Simulation summary

formula & symmetry & case & functional & remark & result & observed \\
\hline
Al$_2$Ga & P-3m1 & -2.4% biaxial strain in the (0001) plane & GGA-PBEsol & - & average DOS within approximately ±0.2 eV of the Fermi level 0.400 states/eV per atom; elastic strain energy 9.568 meV atom⁻¹ & - \\
O$_6$PbSnSrTi & Pmm2 & +3% biaxial strain in the (001) plane & LDA & doubtful & conduction-band effective mass 0.73 mₑ & - \\
Ga6Te3Se2S & - & sheet, +3% biaxial strain in its plane & HSE06@PBE & - & computed min. direct gap 1.831 eV & - \\
CoGe$_2$Pt$_3$Si$_2$ & Pm & - & MACE-MPA-0 (machine-learned potential) & - & cell volume per atom 15.1 Å3/atom & - \\
Y2Cr12Sb7 & P3 & - & GGA-PBE & - & lattice parameter a 10.58 Å; c 4.134 Å & - \\
Co3Pd & R-3m & -1% biaxial strain in the (0001) plane & GGA-PBEsol & - & net spin moment 1.33 μ_B/atom & - \\
HfO$_4$Sn & Cmmm & +1.6% biaxial strain in the (100) plane & GGA-PBE & without LO-TO splitting & highest phonon wavenumber at q = 0 (without LO–TO splitting) 715 cm^-1 & - \\
Cu$_3$Ni$_2$ & I4/mmm & - & GGA-PBEsol & - & cell volume per atom 10.9 Å3/atom & - \\
HfSSe$_3$Sn & P3m1 & - & PBE+D3(BJ) & - & frequency of the lowest Γ-point optical mode (negative values denote imaginary frequencies) 23.11 cm^-1 & - \\
ordered CdSe$_{0.5}$Te$_{0.5}$ & P3m1 & - & r²SCAN+rVV10 & - & computed bandgap 0.64 eV & - \\
alpha-lithium aluminium oxide & - & -0.75% biaxial strain in the (0001) plane & GGA-PBEsol & - & static ε$_r$ 10.8 & - \\
rock-salt zirconium(IV) carbide & Fm-3m & - & SCAN & - & cell volume per atom 13.0 Å3/atom & volume 12.98 Å³/atom (298 K, diffraction) \\
ordered SnS$_{1.5}$Se$_{0.5}$ & P3m1 & - & PBE+D3(BJ) & - & conduction-band effective mass 0.33 mₑ & - \\
Mg$_2$O$_3$Zn & P-3m1 & +1.6% uniaxial strain along [0001] & r²SCAN & - & conduction-band effective mass 0.33 mₑ & - \\
B2 AgMg & Pm-3m & - & PET-OMat-S (machine-learned potential) & - & G$_H$ 28.20 GPa; Young's modulus (Voigt–Reuss–Hill average) 73.50 GPa; C$_{11}$ 79.41 GPa; C$_{12}$ 53.61 GPa; C$_{44}$ 47.26 GPa; Poisson's ratio ν$_H$ in the Hill approximation 0.303 & C11 87.2 GPa (beta', single crystal, 77 K), C12 56.4 GPa (at 300 K, by ultrasonic pulse-echo, on a single crystal), C44 47.55 GPa (single crystal, 300 K, ultrasonic pulse-echo) \\
O$_2$PbSnSr$_6$ & P4/mmm & -1% uniaxial strain along [100] & LDA & - & cell volume per atom 25.5 Å3/atom & - \\